First-principles data

1T-SnSe2 / QSGW / calculated E_gap 1.6 eV [measured: band gap = 1.05 eV (approximate value)]
lutetium tungsten oxide (LuWO4) (P2/c), at p = 20 GPa / DFT-PBEsol / calculated E_gap 0.0 eV
BiNbO4 (P2/c), on the lattice of InNbO4 / evGW0@r2SCAN / calculated E_gap 3.3 eV [measured: unstrained BiNbO4 (phase not stated): band gap = 2.6 eV]
intermetallic Ru2AuAl3 (Cmmm) / DFT (LDA) / calculated E_gap 0.0 eV
half-Heusler ScRhTe, +2.25% (001) biaxial strain / DFT-r2SCAN / calculated E_gap 0.6 eV
Ag2CdGeS4 (I-4) / HSE12 / calculated E_gap 2.3 eV [measured: Ag2CdGeS4 (Pna21): band gap = 2.32 eV (UV/vis/NIR diffuse reflectance)]
Zr2S (Cmcm) / DFT-HSE06 / calculated E_gap 0.0 eV
BaAl2AuZn (I4mm) / DFT-PBEsol / calculated E_gap 0.0 eV
intermetallic WMoRhAl9 (P312) / DFT (LDA) / calculated E_gap 0.0 eV
ruthenium platinum oxide (RuPtO4) (Cmmm), at p = 6 GPa / DFT-HSE06 / calculated E_gap 0.0 eV
BaBrI (P4/nmm) / DFT-PBEsol / calculated E_gap 3.3 eV [measured: BaBrI (Pnma): band gap = 5.58 eV (measured exciton peak)]
potassium beryllium arsenide (KBeAs) (P-6m2) / DFT (LDA) / calculated E_gap 0.9 eV
beta1-Cu3Al (Fm-3m), uniaxial strain ε = +0.75% along [111] / DFT (LDA) / calculated E_gap 0.0 eV
Sr2Hf3S8 (C2/m) / DD-r2SCANH / calculated E_gap 3.1 eV
intermetallic CuAg2Sn (I4/mmm) / DFT-PBEsol / calculated E_gap 0.0 eV
Ti2Sn2TeS3Se4 (P1) / DFT-PBEsol / calculated E_gap 0.4 eV
Te2Se (Pnnm) / HSE06+D3(BJ) / calculated E_gap 0.7 eV
tin germanide (SnGe) (P3m1) / r2SCAN0 / calculated E_gap 0.6 eV
Ba2Cd2Cu4ZnHg (C222) / DFT-HSE06 / calculated E_gap 0.0 eV
rubidium lithium bismuth antimonide (Rb4Li2BiSb) (Amm2), uniaxial strain ε = -1.5% along [001] / DFT-HSE06 / calculated E_gap 1.1 eV
Rb4SSe (P4/mmm), -0.5% (001) biaxial strain / DFT-PBEsol / calculated E_gap 1.9 eV
CaRuRhP2 (I-4m2), on the lattice of SrRuRhP2 / DFT-r2SCAN / calculated E_gap 0.0 eV
iridium nickel silicide (IrNiSi2) (Pmn21) / DFT-HSE06 / calculated E_gap 0.0 eV
Li2CdSnBr6 (R3) / DFT-HSE06 / calculated E_gap 3.3 eV